As measured, unstrained Ba2NdSbO6 (Fm-3m) has a volume of 15.59 Å³/atom (diffraction). We ran CHGNet 0.3.0 (machine-learned potential) on Ba2NdSbO6 in R-3, #148 (uniaxial strain ε = -1.2% along [0001]) and found that its atomic volume is 16.2 Å3/atom.
We ran DFT (LDA) on InGaS2 in R3m, #160 (-1% equibiaxial strain in (0001)) and found that its electron band mass is 0.15 mₑ.
When CaZrO3 in I4/mcm is calculated with MACE-MPA-0+D3(BJ) (machine-learned potential) (remark: without LO-TO splitting), the highest phonon wavenumber at q = 0 (without LO–TO splitting) is 810 cm-1.
When WMo3N4 in P-3m1 is calculated with PET-OMat-S (machine-learned potential) (remark: without LO-TO splitting), the highest phonon wavenumber at q = 0 (without LO–TO splitting) is 621 cm-1.
When PbGeSi2O8 in P3, #143 is calculated with revTPSS, the directional harmonic mean hole mass ⟨1/m_h*⟩⁻¹ is 3.022 mₑ.
When Mg3Al2SnO8 in Cm is calculated with DFT-PBEsol (remark: doubtful), the directional harmonic mean hole mass ⟨1/m_h*⟩⁻¹ is 3.078 mₑ.
In the lab, CdGeAs2 (I-42d) shows a band gap of 0.53 eV. When chalcopyrite CdGeAs2 in I-42d, #122 is calculated with PBE0@PBE (remark: doubtful: the gap is so narrow that the bands may be crossed or inverted), the computed E_g^dir is 0.063 eV.
We ran MACE-MPA-0 (machine-learned potential) on PbCdSSe in R3m and found that its elastic stiffness constant C44 is 19.21 GPa.
We ran PW91 on Ni2AuPb in Fm-3m, #225 and found that its density of states within about 0.2 eV of the Fermi energy is 0.617 states/eV per atom and its avg. Fermi velocity v_F is 5.744 10⁵ m/s.
We ran GFN1-xTB (tight binding) on Ge7Si3 in R3m, #160 (-1.6% equibiaxial strain in (10-10)) and found that its atomic volume is 23.2 Å3/atom.
When MoCoSi in P-62m, #189 (uniaxial strain ε = -0.75% along [11-20]) is calculated with DFT-PBE, the cell length a is 6.023 Å, the unit cell dimension c is 3.640 Å, the ρ_calc is 8.005 g/cm3, the avg. NN distance r_NN is 2.370 Å, the minimum first-shell coordination distance d_min of Mo is 2.497 Å and the maximum first-shell bond length around molybdenum is 3.141 Å.
We ran DFT (LDA) on CdGeP2 in R3m, #160 (-3% equibiaxial strain in (0001)) and found that its density of states within about 0.2 eV of the Fermi energy is 0.288 states/eV per atom, its E_strained − E_unstrained is 15.11 meV/atom and its avg. in-plane stress (+ = tension) is -3.757 GPa.